First-principles data

Q: What does GGA-PBEsol give for a (001) surface slab of FeNi (~8 Å thick ({311} of the parent cubic lattice), outermost Fe replaced by Mn)?
A: The theoretical energy gap is 0.0 eV.

Q: What does optB86b-vdW give for the (100) surface plane of CoNi2PtSi4 (space group P21/m) (thickness t = 7.7 Å)?
A: The theoretical energy gap is 0.0 eV.

Q: What does HSE give for MgO2Zn (space group R3m)?
A: The theoretical energy gap is 3.1 eV.
In the lab, Mg0.5Zn0.5O (alloy) shows a band gap of 4.5 eV (film, metastable solid solution).

Q: What does SCAN give for the (100) surface plane of Al2As3Ga3Sb2 (space group I-4m2) (thickness t = 6.3 Å)?
A: The theoretical energy gap is 0.0 eV.

Q: What does GGA-PBEsol give for α-quartz-type carbon dioxide?
A: The theoretical energy gap is 6.1 eV.

Task: estimate the PW91 result for cubic hafnium(IV) oxide (space group Fm-3m).
Answer: theoretical energy gap 3.9 eV
When HfO2 (phase not stated) is measured, the band gap is 5.8 eV (approximate value).

Q: What does HSE06+D3(BJ) give for the (110) surface plane of zinc-blende ZnS (thickness t = 5.7 Å)?
A: The theoretical energy gap is 3.4 eV.
Measurements on bulk ZnS (β, F-43m) find a band gap of 3.54 eV (300 K).

Task: estimate the HSE06@PBE result for the (10-10) surface of 4H-ZnSe (space group P63mc) (6.9 Å film).
Answer: theoretical energy gap 2.6 eV
Experimentally, bulk ZnSe (cubic, F-43m) has a band gap of 2.6 eV.

Q: What does GGA-PBE give for the (001) surface plane of Al5Cd (space group P2/m) (thickness t = 21.6 Å)?
A: The theoretical energy gap is 0.0 eV.

Q: What does GGA-PBE give for the (010) surface of TaWN2 (space group Pmc21) (17.5 Å film)?
A: The theoretical energy gap is 0.0 eV.

Task: estimate the HSE06@PBE result for the (110) surface plane of HfPtSi (space group F-43m) (thickness t = 10.8 Å) (remark: doubtful: the step to a band edge, which was taken from another method's bands, may not hold here).
Answer: theoretical energy gap 0.4 eV

Q: What does rVV10 give for an isolated sheet of Ga2SeTe (space group R3m) (3 layers thick)?
A: The theoretical energy gap is 0.3 eV.
In the lab, GaTe0.5Se0.5 (alloy, monoclinic, C2/m) shows a band gap of 1.8 eV (nanostructure, photoluminescence).